First-principles data

AgCd15Be8O24 (space group P1) by r2SCAN => volume 12 Å³ per atom
tetragonal Na$_2$HgSiTe$_4$ (space group I$\bar{4}$, no. 82) by r²SCAN+rVV10 => volume 34 Å³ per atom
orthorhombic sodium iron trifluoride (NaFeF$_3$) (space group Pnma, no. 62) by r²SCAN+U => volume 12 Å³ per atom; vs measured: NaFeF3 (Cmcm): volume 11.95 Å³/atom (300 K, diffraction)
VS2I2 (space group P-1) by r²SCAN+D4 => volume 28 Å³ per atom
Sc5Se7 (space group C2/m) by r2SCAN => volume 22 Å³ per atom
orthorhombic zinc gallium oxide (ZnGa$_2$O$_4$) (space group Imma, no. 74) by HSE06 => volume 10 Å³ per atom
rhombohedral NdSc$_3$Hf$_4$O$_{14}$ (space group R$\bar{3}$m, no. 166) by r2SCAN => volume 12 Å³ per atom
cubic Y$_3$Ni$_6$Cu$_2$ (space group Im$\bar{3}$m, no. 229) by r2SCAN => volume 15 Å³ per atom
orthorhombic Sc$_4$O$_4$Te$_3$ (space group Amm2, no. 38) by r²SCAN+rVV10 => volume 17 Å³ per atom
triclinic MgBe$_{15}$Si$_{16}$As$_{16}$P$_{16}$ (space group P1, no. 1) by r²SCANh => volume 18 Å³ per atom
monoclinic Zr$_4$N$_5$ (space group C2/m, no. 12) by r2SCAN => volume 13 Å³ per atom
cubic Cu$_4$InSn (space group F$\bar{4}$3m, no. 216), without spin polarization by r2SCAN => volume 15 Å³ per atom
triclinic Ba$_3$BiMg$_8$(PO$_4$)$_8$ (space group P$\bar{1}$, no. 2) by r²SCAN0 => volume 14 Å³ per atom
monoclinic YHf$_4$N$_6$ (space group C2/m, no. 12) by r2SCAN => volume 13 Å³ per atom
normal spinel dimagnesium titanate, without spin polarization by r2SCAN => volume 10 Å³ per atom
tetragonal Ba$_3$Hf$_2$O$_7$ (space group I4/mmm, no. 139) by r2SCAN => volume 16 Å³ per atom
ZnTi15N16 (space group Im-3m) by r2SCAN => volume 10 Å³ per atom
Ti3TlN (space group Pm-3m) by r2SCAN => volume 15 Å³ per atom
Ho3 N1 Pb1 (space group Pm-3m, no. 221) by r2SCAN => volume 22 Å³ per atom
rhombohedral Bi$_2$TeBr (space group R$\bar{3}$m, no. 166) by r²SCAN+rVV10 => volume 35 Å³ per atom
tetragonal Nb$_3$Sb$_3$Te$_4$ (space group I$\bar{4}$2m, no. 121) by r²SCAN+rVV10 => volume 24 Å³ per atom
hexagonal YPd$_3$Au$_2$ (space group P6/mmm, no. 191) by r2SCAN => volume 19 Å³ per atom
monoclinic Cd$_{24}$Be$_5$SnSe$_{30}$ (space group C2, no. 5) by HSEsol => volume 26 Å³ per atom
Nb2Te (space group P4/nmm) by r²SCAN+rVV10 => volume 22 Å³ per atom
cubic YZr$_3$O (space group Pm$\bar{3}$m, no. 221) by r2SCAN => volume 20 Å³ per atom
tetragonal Zr$_5$N$_4$ (space group I4/m, no. 87) by r2SCAN => volume 13 Å³ per atom
orthorhombic La$_3$AlC$_3$ (space group Pnma, no. 62) by r2SCAN => volume 19 Å³ per atom
triclinic Ag$_{18}$RhN$_6$Se$_5$O$_{18}$ (space group P1, no. 1) by r2SCAN => volume 15 Å³ per atom
rhombohedral AlGeTe (space group R$\bar{3}$m, no. 166) by HSE06 => volume 30 Å³ per atom
rhombohedral Ti$_8$C$_5$ (space group R$\bar{3}$m, no. 166) by PBEsol => volume 12 Å³ per atom
rhombohedral Sc$_4$TiN$_4$ (space group R$\bar{3}$m, no. 166) by r2SCAN => volume 12 Å³ per atom
tetragonal TaFeIr$_2$ (space group P4/mmm, no. 123) by r2SCAN => volume 14 Å³ per atom